DFT results

YAP (yttrium monoaluminate), (001) in-plane biaxial strain of -2.4% by PET-MAD-S 1.6 (machine-learned potential) -> volume per atom 9.9 Å^3/atom; vs experiment: unstrained YAlO3 (P63/mmc): volume 12.34 Å³/atom (diffraction)
WAlSe2S2 (Cmmm, No. 65) by HISS -> volume per atom 20.4 Å^3/atom
barium cobalt palladium nitride Ba2CoPdN (P4/mmm, No. 123) by SG4 -> volume per atom 21.9 Å^3/atom
perovskite potassium zinc trifluoride (Pm-3m, No. 221), at 15 GPa by GGA-PBEsol -> volume per atom 11.6 Å^3/atom; vs experiment: KZnF3 (Pm-3m) at ambient pressure: volume 13.29 Å³/atom (diffraction)
Ca-La-Ir compound CaLa2Ir (R3m, No. 160), at 4 GPa by PET-OMat-S (machine-learned potential) -> volume per atom 32.6 Å^3/atom
hcp iridium, (11-20) in-plane biaxial strain of +3.6% by HSE -> volume per atom 14.7 Å^3/atom; vs experiment: unstrained Ir (Fm-3m): volume 14.15 Å³/atom (diffraction)
Lu-Y compound LuY4 (I4/m, No. 87) by PET-OMAD-S (machine-learned potential) -> volume per atom 30.0 Å^3/atom
W-Ir-Ni compound W6IrNi (Pm-3, No. 200) by GGA-PBEsol -> volume per atom 15.0 Å^3/atom